DFT results

ordered KTe0.5Se0.5 (P3m1, no. 156) / hybrid DFT (HSE06) / theoretical least direct gap 1.72 eV
Hf3Pt4Sb4 (I-42m) / hybrid DFT (HSE06) / theoretical least direct gap 1.93 eV
CrO (C2/m, no. 12) / r2SCAN+U / theoretical least direct gap 2.06 eV
AcF3 (P63/mmc) / hybrid DFT (HSE06) / theoretical least direct gap 9.10 eV
Sr3Mg9As8 (P-3m1, no. 164) / hybrid DFT (HSE06) / theoretical least direct gap 1.56 eV
RbLiSn2 (Fd-3m) / hybrid DFT (HSE06) / theoretical least direct gap 1.19 eV
KReN2 (R-3m, no. 166) / hybrid DFT (HSE06) / theoretical least direct gap 2.44 eV
SrY2O4 (Pnma) / DFT (r2SCAN) / theoretical least direct gap 4.29 eV [experiment: band gap = 6.1 eV (vacuum-ultraviolet reflectance)]
CLYC (Cs2LiYCl6) / hybrid DFT (HSE06) / theoretical least direct gap 6.36 eV [experiment: band gap = 7.5 eV (estimate from optical spectroscopy)]
K2Co2F9 (P3m1, no. 156) / r2SCAN+U / theoretical least direct gap 1.49 eV
Y3Bi5Se12 (Cm, no. 8) / hybrid DFT (HSE06) / theoretical least direct gap 1.85 eV
Pt2SI2 (I41/amd, no. 141) / hybrid DFT (HSE06) / theoretical least direct gap 2.32 eV
AcTiTaO6 (P-31c, no. 163) / hybrid DFT (HSE06) / theoretical least direct gap 5.31 eV / density 7.24 g/cm³ / energy above competing phases -26 meV/atom
CsAcCl4 (P4/mmm) / DFT (PBE) / theoretical least direct gap 4.74 eV
BiAlTeO6 (P312, no. 149) / DFT (r2SCAN) / theoretical least direct gap 3.25 eV
Cs2CaMgF6 (R-3m, no. 166) / r2SCAN0 / theoretical least direct gap 10.57 eV / density 4.30 g/cm³ / energy above competing phases 2 meV/atom
Rb2NiCl6 (Fm-3m, no. 225) / r2SCAN+rVV10 / theoretical least direct gap 0.72 eV
RbBr3 (I4/mcm, no. 140) / hybrid DFT (HSE06) / theoretical least direct gap 3.05 eV
Tm2O3 (C2/m, no. 12) / hybrid DFT (HSE06) (remark: 4f levels left out) / theoretical least direct gap 6.07 eV [experiment: Tm2O3 (Ia-3): band gap = 5.48 eV (optical spectra)]
Mg2V3O6 (C2/m, no. 12) / hybrid DFT (HSE06) / theoretical least direct gap 1.33 eV
LiCaF3 (R3c, no. 161) / hybrid DFT (HSE06) / theoretical least direct gap 9.67 eV
Cs3K4AsTe2 (P63/mmc, no. 194) / DFT (PBE) / theoretical least direct gap 0.63 eV
SrGeF6 (R-3, no. 148) / hybrid DFT (HSE06) / theoretical least direct gap 8.73 eV / density 3.16 g/cm³ / energy above competing phases -137 meV/atom
KNaPtC2 (P63mc) / DFT (r2SCAN) / theoretical least direct gap 0.82 eV